{"compound": "Bi₂S₃ (bismuth sulphide)", "space_group": "C2/m", "method": "r2SCAN+rVV10", "me* at 3° from a [m0]": 0.11, "electron effective mass along the b axis [m0]": 0.33, "me* at 3° from the ab-plane normal [m0]": 0.65, "lab value": "Bi2S3 (Pnma): electron mass 0.76 m_e (polycrystal, 3.4e+19 carriers per cm³, 295 K)"}
{"compound": "GdInF₆", "space_group": "Fm-3m", "method": "r²SCAN", "volume per atom [Å^3/atom]": 19.8}
{"compound": "UMnGa₅", "space_group": "P4/mmm", "method": "r²SCAN", "mean Bader atomic volume of uranium [Å³]": 20.9, "mean Bader atomic volume of manganese [Å³]": 13.1, "mean Bader atomic volume of gallium [Å³]": 18.8}
{"compound": "SmTbBr3", "space_group": "C2/m", "method": "r2SCAN+rVV10", "energy offset between the first and second valence bands [eV]": 0.16}
{"compound": "HfVAt6", "space_group": "P-31m", "method": "r2SCAN+rVV10", "conduction-band density-of-states effective mass [m0]": 1.7, "effective conduction band density of states (300 K) [cm^-3]": 5.6e+19, "E(next same-spin CB) − E(lowest CB) [eV]": 0.27, "hole effective mass mp* [m0]": 9.5, "hole DOS mass mdh [m0]": 13, "valence-band effective DOS at 300 K [cm^-3]": 1.1e+21}
{"compound": "Sr₃TeS₂", "space_group": "P-3m1", "method": "r2SCAN+SOC", "valence-band spin splitting [meV]": 0.00, "VB spin-splitting coefficient α [eV Å]": 0.00, "spin splitting of the conduction band [meV]": 0.00, "spin-splitting parameter α of the conduction band [eV Å]": 0.00}
{"compound": "Rb₂Ga₃", "space_group": "I4/mmm", "method": "r²SCAN", "avg. Bader charge (Rb) [e]": 0.70, "avg. Bader charge (Ga) [e]": -0.47}
{"compound": "Na2LiAgCl4", "space_group": "Imma", "method": "HSE06", "calculated minimum vertical gap between the valence and conduction bands [eV]": 4.60, "calculated fundamental gap including spin–orbit effects [eV]": 4.56}
{"compound": "Sr₂Pd₄Sn₃Ge", "space_group": "P-4m2", "method": "r²SCAN", "enthalpy of formation [eV per atom]": -0.71}
{"compound": "Y₂Ni₃RuGe₄", "space_group": "P-4m2", "method": "r²SCAN", "shear modulus [GPa]": 69.7, "Young's modulus [GPa]": 180, "Poisson coefficient": 0.29, "theoretical density [g/cm^3]": 7.69, "bulk modulus of elasticity [GPa]": 142, "Ranganathan–Ostoja-Starzewski anisotropy index": 0.10}
{"compound": "cubic Laves phase HfNi₂", "method": "r²SCAN", "mean Bader atomic volume of hafnium [Å³]": 13.6, "mean Bader atomic volume of nickel [Å³]": 13.4}
{"compound": "SrY₃In₂", "space_group": "Pmc2₁", "method": "r²SCAN", "mean Bader atomic volume of strontium [Å³]": 21.5, "mean Bader atomic volume of yttrium [Å³]": 21.5, "mean Bader atomic volume of indium [Å³]": 47.4}
{"compound": "tetragonal LaPt₂Ge₂", "method": "r²SCAN", "absorption cross section per unit volume of a small sphere in water from 400 to 700 nm [μm²/μm³]": 21, "absorption cross section per unit volume of a small sphere in water from 700 to 1350 nm [μm²/μm³]": 6.7}
{"compound": "Fe₄Si", "space_group": "I4/m", "method": "r²SCAN", "mean Bader atomic volume of iron [Å³]": 11.2, "mean Bader atomic volume of silicon [Å³]": 13.4}
{"compound": "FeNi₂Pt₆", "space_group": "Fmmm", "method": "r²SCAN", "principal EFG component Vzz at the Fe site [×10²¹ V/m²]": -1.79, "(Vxx − Vyy)/Vzz at the Fe site": 0.05, "principal EFG component Vzz at the Ni site [×10²¹ V/m²]": 3.35, "(Vxx − Vyy)/Vzz at the Ni site": 0.07, "Ni quadrupolar coupling constant CQ (absolute value) [MHz]": 13.1, "highest Ni NQR frequency [MHz]": 6.56}
{"compound": "RaLa₂ZnO₅", "space_group": "I4/mcm", "method": "HSE06", "calculated minimum vertical gap between the valence and conduction bands [eV]": 4.93, "calculated fundamental gap including spin–orbit effects [eV]": 4.59, "calculated min. direct gap (incl. SOC) [eV]": 4.91}
{"compound": "Bi₄Te₃Se₃", "space_group": "R3m", "method": "r2SCAN+rVV10", "mean Bader atomic volume of bismuth [Å³]": 25.7, "mean Bader atomic volume of tellurium [Å³]": 40.6, "mean Bader atomic volume of selenium [Å³]": 31.8}
{"compound": "Cd₃ZnCl₈", "space_group": "R-3m", "method": "r2SCAN+rVV10", "4d orbital population per Cd atom (occupied states)": 10, "DOS-weighted average of E − E_VBM over occupied Cd 4d states [eV]": -6.46, "3d orbital population per Zn atom (occupied states)": 10, "DOS-weighted average of E − E_VBM over occupied Zn 3d states [eV]": -4.83, "3p orbital population per Cl atom (occupied states)": 5.6, "DOS-weighted average of E − E_VBM over occupied Cl 3p states [eV]": -1.48}
{"compound": "VW₅Cr₄", "space_group": "P4/mmm", "method": "r²SCAN", "principal EFG component Vzz at the V site [×10²¹ V/m²]": 1.31, "(Vxx − Vyy)/Vzz at the V site": 0.00, "V quadrupolar coupling constant CQ (absolute value) [MHz]": 1.65, "highest V NQR frequency [MHz]": 0.354}
{"compound": "Sc₅TaCo₆", "space_group": "Immm", "method": "r²SCAN", "remark": "metallic, and in good metals electrons carry most of the heat", "bulk modulus divided by modulus of rigidity": 1.60, "longitudinal sound velocity [km s⁻¹]": 5.66, "transverse elastic wave velocity vt [km s⁻¹]": 3.31, "mean sound velocity vm [km s⁻¹]": 3.67, "TD [K]": 440, "κL,min [W m-1 K-1]": 1.1}
{"compound": "SrPdPtSn", "space_group": "R3m", "method": "r²SCAN", "volume per atom [Å^3/atom]": 24.0}
{"compound": "CaIrCuGe₂", "space_group": "I-4m2", "method": "r²SCAN", "shear modulus [GPa]": 37.2, "Young's modulus [GPa]": 99.7, "Poisson coefficient": 0.34, "theoretical density [g/cm^3]": 8.26, "bulk modulus of elasticity [GPa]": 104, "Ranganathan–Ostoja-Starzewski anisotropy index": 1.3}
{"compound": "ZrNbSn", "space_group": "I4/mmm", "method": "r²SCAN", "reflectivity (450 nm) [%]": 50, "reflectivity (550 nm) [%]": 53, "reflectivity (633 nm) [%]": 58, "reflectivity (650 nm) [%]": 58}
{"compound": "CoPd2Pt5", "space_group": "I4/mmm", "method": "r²SCAN", "principal EFG component Vzz at the Co site [×10²¹ V/m²]": -1.97, "(Vxx − Vyy)/Vzz at the Co site": 0.13, "Co quadrupolar coupling constant CQ (absolute value) [MHz]": 20.1, "highest Co NQR frequency [MHz]": 4.29}
{"compound": "bulk Janus 2H-molybdenum sulfoselenide", "method": "r2SCAN+rVV10", "C11 [GPa]": 208, "C12 [GPa]": 52.6, "C13 [GPa]": 11.2, "C33 [GPa]": 50.4, "C44 [GPa]": 15.9}
{"compound": "Y₂Pt₄AgAl₃", "space_group": "P-4m2", "method": "r²SCAN", "interband imaginary permittivity ε″ at 0.5 eV": 92, "interband imaginary permittivity ε″ at 0.75 eV": 63, "interband imaginary permittivity ε″ at 1 eV": 37, "interband imaginary permittivity ε″ at 1.25 eV": 26, "interband imaginary permittivity ε″ at 1.5 eV": 22, "interband imaginary permittivity ε″ at 2 eV": 13}
{"compound": "SrCo₂Al₉", "space_group": "P6/mmm", "method": "r²SCAN", "dNN(Co–Al) [angstrom]": 2.27, "dNN(Sr–Al) [angstrom]": 3.52}
{"compound": "PtCu₄Ga", "space_group": "P-3m1", "method": "r²SCAN", "bare conduction-electron plasma energy Ep [eV]": 7.28, "unscreened plasma energy (minimum over polarisation directions) [eV]": 7.08, "lowest plasmon frequency [eV]": 14.25, "LSPR quality factor −ε′/ε″ (λ = 633 nm)": 1.2, "solar absorptance of an opaque sample [%]": 28, "light transmittance τv of a 10 nm layer [%]": 40}
{"compound": "PaI₄Cl", "space_group": "I4/m", "method": "r2SCAN+rVV10", "principal EFG component Vzz at the Cl site [×10²¹ V/m²]": 8.67, "(Vxx − Vyy)/Vzz at the Cl site": 0.00, "Cl quadrupolar coupling constant CQ (absolute value) [MHz]": 17.1, "highest Cl NQR frequency [MHz]": 8.56}
{"compound": "Al10Si2O19", "space_group": "Pm", "method": "r²SCAN", "b-axis hole mass mh,b [m0]": 1.6}
{"compound": "chalcopyrite CuGaSe2", "space_group": "I-42d", "method": "r2SCAN shifted to the HSE06 gap", "calculated optical absorption onset relative to Eg [eV]": 0.09, "E_onset (direct absorption, α = 10/μm) [eV]": 2.53, "absorption coefficient at 589 nm from direct transitions [per μm]": 6.1, "ideal solar conversion efficiency of a 0.5 micron thick PV cell without phonon-assisted absorption [%]": 30.7}
{"compound": "KEuIrH₆", "space_group": "F-43m", "method": "r2SCAN shifted to the HSE06 gap", "RI (long-wavelength limit)": 1.95, "high-frequency relative permittivity": 3.80, "n at 589 nm": 2.07, "E_onset (direct absorption, α = 1/μm) [eV]": 2.40, "calculated optical absorption onset relative to Eg [eV]": 0.01, "E_onset (direct absorption, α = 10/μm) [eV]": 2.80}